Calculated properties

[r²SCAN] Li3PdHF2 (R3m): 300 K resistivity of 8-nm-wide square nanowires calculated with the r²SCAN functional = 38.3 μΩ·cm
[r²SCAN] RbAsO2 (I-4): cell volume per atom = 21.1 Å³/atom; vs experiment: RbAsO2 (Pbcm): volume = 19.13 Å³/atom (diffraction)
[r²SCAN] Rh6YbSi4 (#187): cell volume per atom = 14.3 Å³/atom
[r²SCAN] Li13Mg8Cu15Sb4 (P-3m1), no spin: cell volume per atom = 16.1 Å³/atom